DFT results

WO3 (Pm-3m) | PET-OMAD-S (machine-learned potential) | frequency of the lowest Γ-point optical mode (negative values denote imaginary frequencies): -192.8 cm^-1
Sr₂ZnReO₆ (Fm-3m, cubic) | DFT-PBEsol | near-Fermi-level density of states (DOS, window half-width ≈ 0.2 eV): 0.430 states/eV per atom | spin polarization near the Fermi level: 69.53 % | maximum local spin moment: 0.571 μB
Fe₂Ni (Fd-3m, cubic) | MACE-MPA-0 (machine-learned potential) | structural energy difference relative to the Cmme form: 183.2 meV/atom
LiGaO₂ (P6₃/mmc, hexagonal) | DFT (LDA) | calculated density: 4.295 g/cc | mean nearest-neighbor separation: 1.805 Å | lattice parameter a: 2.963 Å | lattice constant c: 11.05 Å | average nearest-neighbor distance at the 2-coordinate Li site: 1.743 Å; vs experiment: LiGaO2 (phase not stated): density = 4187 kg/m³ (single crystal, orthorhombic 2mm)
tetragonal CuMnAs (P4/nmm) | DFT-PBE | average volume per atom: 15 Å³ per atom
Ni2In-type Co₂Ge, pressurized to 4 GPa | DFT-PBEsol | theoretical bandgap: 0.0 eV; vs experiment: Co2Ge (hexagonal, P63/mmc) at ambient pressure: band gap = 0 eV (metallic, no gap)
ordered W₀.₆Mo₀.₄ (Fmmm, orthorhombic), (100) plane strained biaxially by -3.6%, remaining dimensions unchanged | PET-OMAD-S (machine-learned potential) | ΔE vs. the undeformed cell: 87.62 meV/atom | average in-plane stress (tensile positive): -27.35 GPa
LiBiO2 (P4mm) | DFT (LDA) | electron band mass: 0.69 m0
TaSbBr (P3m1, trigonal) | rev-vdW-DF2 | theoretical bandgap: 0.0 eV
GaAl₂N₃ (P3m1, trigonal), +2% axial strain in the [0001] direction | SevenNet-0 (machine-learned potential) | average volume per atom: 11 Å³ per atom
NaPSe₂ (C2/m, monoclinic) | DFT-PBEsol | directionally averaged hole effective mass (harmonic mean): 1.471 m0
ordered Sn₀.₂₅Si₀.₂₅Ge₀.₅ (P3m1, trigonal), -0.8% (0001) biaxial strain | PET-OMat-S (machine-learned potential) | ΔE vs. the undeformed cell: 1.281 meV/atom | average in-plane stress (tensile positive): -0.986 GPa
Pb₂AlTaO₆ (P4/mmm, tetragonal), -1% (001) biaxial strain | DFT-PBE | average volume per atom: 12 Å³ per atom
rock-salt GaAs (Fm-3m) | DFT-r2SCAN | average volume per atom: 19 Å³ per atom; vs experiment: GaAs (F-43m): volume = 22.59 Å³/atom (diffraction)
ordered Mg₀.₅Zn₀.₅O (P3m1, trigonal) | DFT-PBE | electron band mass: 0.26 m0
MoSeTe, atomically thin sheet | AM05 | frequency of the lowest Γ-point optical mode (negative values denote imaginary frequencies): 133.7 cm^-1
CoNi₆Cu (P4/mmm, tetragonal), -0.8% axial strain in the [001] direction | optB88-vdW | net spin moment: 0.6 Bohr magnetons per atom
In₂Al₄NSb₅ (P3m1, trigonal), at the lattice parameters of In₂Ga₄NSb₅ | DFT (LDA) | near-Fermi-level density of states (DOS, window half-width ≈ 0.4 eV): 0.155 states/eV per atom
CoCu (Cmmm, orthorhombic) | r2SCAN+rVV10 | near-Fermi-level density of states (DOS, window half-width ≈ 0.2 eV): 0.631 states/eV per atom | mean Fermi speed: 4.530 10⁵ m/s | spin polarization near the Fermi level: -57.31 % | maximum local spin moment: 1.889 μB
ZnSnO₃ (P2/c, monoclinic), (001) plane strained biaxially by -3%, remaining dimensions unchanged | DFT-PBE | ΔE vs. the undeformed cell: 20.93 meV/atom | average in-plane stress (tensile positive): -10.14 GPa
MnFeB8 (C2/m) | PET-OMat-S (machine-learned potential) | average volume per atom: 7 Å³ per atom
α-PbO2-type SnO2 (Pbcn) | PET-MAD-S 1.6 (machine-learned potential) | average volume per atom: 12 Å³ per atom; vs experiment: SnO2 (P42/mnm): volume = 11.92 Å³/atom (diffraction)
ordered In₀.₂₅Al₀.₇₅Sb (Pm, monoclinic) | revPBE (remark: doubtful: it includes the strain energy of another functional's geometry) | E_form: -0.2 eV/atom
MoSSe (P-6m2) | DFT (LDA) | average volume per atom: 18 Å³ per atom
GaAlP2 (P-4m2) | PET-OMat-S (machine-learned potential) | average volume per atom: 21 Å³ per atom
IrCo (R-3m, rhombohedral), -1.6% (11-20) biaxial strain | SevenNet-l3i5 (machine-learned potential) | ΔE vs. the undeformed cell: 11.73 meV/atom | average in-plane stress (tensile positive): -9.343 GPa
SbAs (R3m, rhombohedral) | DFT-PBEsol | average volume per atom: 25 Å³ per atom; vs experiment: SbAs (R-3m): volume = 25.35 Å³/atom (diffraction)
CsCuZrN2 (P-4m2) | DFT-PBEsol | calculated density: 5.413 g/cc | mean nearest-neighbor separation: 2.312 Å | lattice parameter a: 3.780 Å | lattice constant c: 6.777 Å | average nearest-neighbor distance at the 4-coordinate Zr site: 2.122 Å
SnWO₅ (I4mm, tetragonal) | r2SCAN+rVV10 (remark: doubtful) | directionally averaged hole effective mass (harmonic mean): 1.493 m0
ordered InP₀.₅As₀.₅ (P2₁3, cubic) | DFT-PBEsol (remark: doubtful: it includes the strain energy of another functional's geometry) | E_form: -0.1 eV/atom
Sn₆O₅Se (Amm2, orthorhombic) | rev-vdW-DF2 | electron band mass: 0.40 m0
rock-salt GaN (Fm-3m, cubic) | DFT-PBE | theoretical bandgap: 0.4 eV; vs experiment: GaN (hexagonal, P63mc): band gap = 3.36 eV (300 K)